At the PW91 level, zinc-blende aluminum nitride (ε_biax = -1% in the (111) plane) (remark: without LO-TO splitting) shows a top optical phonon of 657 cm-1. Measurements on AlN (F-43m) find a highest zone-centre phonon of 646 cm⁻¹ (film, infrared spectroscopic ellipsometry).

At the WC level, bcc iron shows a density of states within about 0.2 eV of the Fermi level of 0.944 states/eV per atom, a mean Fermi velocity of 4.191 10⁵ m/s, a spin polarisation near the Fermi level of 45.08 % and a largest spin moment on one atom of 2.158 μB. Measurements on it find an ordered moment of 2.175 μB (α, for Fe, 300 K, spin moment).

At the DFT (PBEsol) level, orthorhombic yttrium niobate (space group No. 65) shows a mean electron mass of 0.84 m_e.

According to GFN1-xTB (tight binding), rhombohedral ordered Sn0.125Ge0.125Si0.75 (space group No. 160) (ε_biax = +1.2% in the (0001) plane) (remark: without LO-TO splitting) has a top optical phonon of 446 cm-1.

At the Tersoff (force field) level, cubic zinc oxide (space group No. 216) ((111) plane strained biaxially by -1.5%, remaining dimensions unchanged) shows an energy relative to the unstrained cell of 5.607 meV/atom and a mean in-plane stress, positive in tension of -5.236 GPa.

At the DFT-LDA level, a sheet of GaS (+4.5% biaxial strain in its plane) shows an ionization energy of 6.26 eV.

At the DFT (PBE) level, monoclinic TiVO4 (space group No. 8) shows a largest spin moment on one atom of 0.719 μB.

At the DFT (PBEsol) level, orthorhombic ordered In0.25Ga0.75Sb (space group No. 38) shows an energy of formation of -0.09 eV/atom.

At the GW (G₀W₀@PBE) level, rock-salt sodium chloride (space group No. 225) shows a computed band gap of 8.22 eV. In experiments on it, the band gap is 8.6 eV (NaCl structure).

At the r²SCAN+D3(BJ) level, Sr2CuO2Br2 (space group I4/mmm) (+2.25% uniaxial strain along [001]) shows a density of states within about 0.2 eV of the Fermi level of 0.119 states/eV per atom, an energy relative to the unstrained cell of 0.518 meV/atom and a uniaxial stress, positive in tension of 0.458 GPa.

According to DFT (PBE), orthorhombic PbCdSSe (space group No. 25) has a volume of 27.4 Å³/atom.

At the MACE-MPA-0 (machine-learned potential) level, orthorhombic LaYCuO4 (space group No. 39) shows a lowest optical phonon at the zone centre (negative if imaginary) of -134.2 cm⁻¹.

According to DFT (PBE), monoclinic MnSbO3 (space group No. 15) (FM state) has a largest spin moment on one atom of 3.402 μB.

According to PBEsol+D3, rhombohedral BiAsSe2Te (space group No. 160) has a computed band gap of 0.29 eV.

At the HSE06 hybrid DFT level, Cd2FeClBr5 (space group P3m1) shows a computed band gap of 0.00 eV.

According to PBE+D3(BJ), orthorhombic AsTaF8 (space group No. 65) (at a pressure of 1 GPa) (remark: doubtful: the result may have an error that comes from the set-up or the analysis) has a mean electron mass of 1.72 m_e.

At the DFT (PBE) level, cubic K2TaAsO6 (space group No. 225) shows a computed band gap of 1.69 eV.

According to DFT (PBE), rhombohedral In2CO (space group No. 166) has an energy of formation of 0.14 eV/atom.

According to PET-OMat-S+D3(BJ) (machine-learned potential), monoclinic ordered AlP0.5As0.25Sb0.25 (space group No. 6) has a bulk modulus of 72 GPa.

According to PBE0@PBE, cubic double perovskite Sr2ZnMoO6 (at a pressure of 7.5 GPa) has a computed band gap of 4.74 eV. In experiments on Sr2ZnMoO6 (I4/m) at ambient pressure, the band gap is 2.7 eV (powder, diffuse reflectance).

According to CHGNet 0.3.0+D3(BJ) (machine-learned potential), Ga3NAs2 (space group I-4m2) (remark: without LO-TO splitting) has a top optical phonon of 260 cm-1.

At the DFT (PBE) level, orthorhombic ordered Ga0.5Al0.5P0.5Sb0.5 (space group No. 25) (remark: without LO-TO splitting) shows a top optical phonon of 380 cm-1.

At the SevenNet-l3i5+D3(BJ) (machine-learned potential) level, trigonal ordered In0.75Ga0.25Se0.75S0.25 (space group No. 156) (remark: without LO-TO splitting) shows a top optical phonon of 272 cm-1.

At the GLLB-SC level, monoclinic ordered Zn0.5Cd0.5S0.5Se0.5 (space group No. 6) shows a hole mass (harmonic mean over directions) of 0.339 m_e.